Calculated properties

r2SCAN run on Hf5CuZn4 [P4/mmm] finished: DOS near EF (about ±0.2 eV) = 0.665 states/eV per atom
r2SCAN+D3(BJ) run on orthorhombic AlGaS2Se [Cmc2_1, #36] finished: effective mass of electrons = 0.31 m_e
SOGGA run on tetragonal CoNi2Zn [I4/mmm, #139] finished: net spin moment = 0.6 μB/atom
r2SCAN run on monoclinic As2B5N2P [Cm, #8], neutral nitrogen vacancy (site 1 of 2), supercell of 30 atoms finished: total magnetization of the cell = 1 μ_B, maximum spin magnetic moment on a single atom = 0.205 μ_B
PBEsol run on chalcostibite copper antimony disulfide, indium replacing antimony, 1 out of 8 finished: calculated width of the largest electronic gap close to EF = 0.374 eV, calculated energy gap between occupied and unoccupied states = 0.374 eV [measured: CuSbS2 (Pnma): optical gap = 1.4 eV (taken as an indirect edge, at an unstated temperature, by diffuse reflectance, on a powder)]
LDA run on In2Ga3P2Sb3 [Cm], neutral Ga-on-In antisite (next to 2 P and 2 Sb), 30-atom cell, from the pure elements (remark: doubtful: it includes the strain energy of another functional's geometry) finished: formation energy E_f = 0.0 eV
rMS-RPBEl run on Ca4Cu [P-1] finished: DOS near EF (about ±0.4 eV) = 0.915 states/eV per atom
PET-OMat-S (machine-learned potential) run on 4H-SnS2 [P63mc], Pb substituting for Sn, 1 in 8 (remark: doubtful: it includes the strain energy of another functional's geometry) finished: ΔE_sub = 1.3 eV
PBEsol run on tetragonal Ge2MnNiY [I-4m2, #119], (100) face, 4.0 Å thin film finished: surface energy = 1.6 J/m^2
r2SCAN run on rhombohedral La2Mg3Zn3 [R3m, #160], nickel replacing zinc (site 1 of 3), 1 out of 12 (remark: doubtful) finished: ΔE_sub = 0.5 eV
HSE06 run on Mg3HfZr12 [P4/mmm], neutral Hf-on-Mg antisite (site 2 of 2), 32-atom cell finished: DOS near EF (about ±0.4 eV) = 0.907 states/eV per atom
r2SCAN+SOC run on monoclinic AuCuSr2 [P2_1/m, #11], (010) face, 6.7 Å thin film finished: DOS near EF (about ±0.2 eV) = 0.502 states/eV per atom